We ran B3LYP on PbSnO3 (lead metastannate) in Amm2 and found that its calculated minimum direct band gap is 3.963 eV. In the lab, PbSnO3 (Fd-3m) shows a band gap of 2.8 eV (powder, UV-vis diffuse reflectance).

We ran DFT (LDA) on HfTe2 (hafnium ditelluride) in P-3m1 (remark: without LO-TO splitting) and found that its highest-frequency Γ mode without LO–TO splitting is 185 1/cm.